Computed values

DFT-HSE06 run on Sr6N2Te3 in I4/mmm finished: calculated minimum vertical gap between the valence and conduction bands = 1.63 eV, calculated band gap in the presence of spin-orbit coupling = 1.59 eV, calculated minimum direct band gap with spin-orbit coupling = 1.59 eV
r2SCAN+U run on HgCdNiF6 in P-31c finished: calculated minimum vertical gap between the valence and conduction bands = 2.52 eV, calculated band gap in the presence of spin-orbit coupling = 2.41 eV
DFT-HSE06 run on TlGeAsO6 in P312 finished: calculated minimum vertical gap between the valence and conduction bands = 2.69 eV, calculated band gap in the presence of spin-orbit coupling = 2.31 eV, calculated minimum direct band gap with spin-orbit coupling = 2.71 eV
DFT-HSE06 run on Na2BiInBr6 in R3 finished: calculated minimum vertical gap between the valence and conduction bands = 3.02 eV, calculated band gap in the presence of spin-orbit coupling = 1.88 eV, calculated minimum direct band gap with spin-orbit coupling = 1.89 eV
DFT-HSE06 run on Y2(CN2)NBr in Cmmm finished: calculated minimum vertical gap between the valence and conduction bands = 3.63 eV, calculated band gap in the presence of spin-orbit coupling = 2.89 eV
DFT-HSE06 run on C15H17AuBrN5 in P-1 finished: calculated minimum vertical gap between the valence and conduction bands = 3.93 eV, calculated band gap in the presence of spin-orbit coupling = 3.79 eV, calculated minimum direct band gap with spin-orbit coupling = 3.84 eV
r2SCAN+U run on Tl3Mn2SnF9 in P-3m1 finished: calculated minimum vertical gap between the valence and conduction bands = 2.51 eV, calculated band gap in the presence of spin-orbit coupling = 2.17 eV
r2SCAN+rVV10 run on C5H9ClI5N5O in P-1 finished: calculated minimum vertical gap between the valence and conduction bands = 2.06 eV, calculated band gap in the presence of spin-orbit coupling = 1.76 eV
DFT-HSE06 run on ordered Ba0.5Sr0.5F2 in P4/mmm finished: calculated minimum vertical gap between the valence and conduction bands = 8.75 eV, calculated band gap in the presence of spin-orbit coupling = 8.52 eV
DFT-r2SCAN run on KCu2(SeO4)2(OH)2 in C2/m finished: calculated minimum vertical gap between the valence and conduction bands = 0.52 eV
DFT-HSE06 run on Rb2SrZn2Se4 in C2/m finished: calculated minimum vertical gap between the valence and conduction bands = 2.73 eV, calculated band gap in the presence of spin-orbit coupling = 2.62 eV
GW (G₀W₀@r2SCAN) run on NiMnO2F2 in P2/c finished: calculated minimum vertical gap between the valence and conduction bands = 3.11 eV, calculated band gap in the presence of spin-orbit coupling = 2.97 eV, Z_VBM = 0.67, spectral weight of the quasiparticle peak at the CBM = 0.68
DFT-HSE06 run on CuPt-ordered GaAs0.5P0.5 in R3m finished: calculated minimum vertical gap between the valence and conduction bands = 1.86 eV, calculated band gap in the presence of spin-orbit coupling = 1.78 eV [measured: GaAs0.5P0.5 (alloy, F-43m): band gap 2.0 eV (300 K); GaAs0.5P0.5 (alloy, F-43m): smallest direct gap 2.04 eV (polycrystal, 1e+17 carriers per cm³, 300 K, electroreflectance)]
DFT-HSE06 run on BaHgO2 in R-3m finished: calculated minimum vertical gap between the valence and conduction bands = 4.01 eV, calculated band gap in the presence of spin-orbit coupling = 3.94 eV, calculated minimum direct band gap with spin-orbit coupling = 3.94 eV
DFT-HSE06 run on Bi2OS2 in C2/m finished: calculated minimum vertical gap between the valence and conduction bands = 2.15 eV, calculated band gap in the presence of spin-orbit coupling = 1.59 eV, calculated minimum direct band gap with spin-orbit coupling = 1.59 eV [measured: Bi2OS2 (P4/nmm): optical gap 0.99 eV (from a Tauc plot that assumes a direct transition, at an unstated temperature, by diffuse reflectance, on a powder)]
DFT-HSE06 run on C11H15ClN4O2 in P-1 finished: calculated minimum vertical gap between the valence and conduction bands = 3.10 eV, calculated band gap in the presence of spin-orbit coupling = 3.09 eV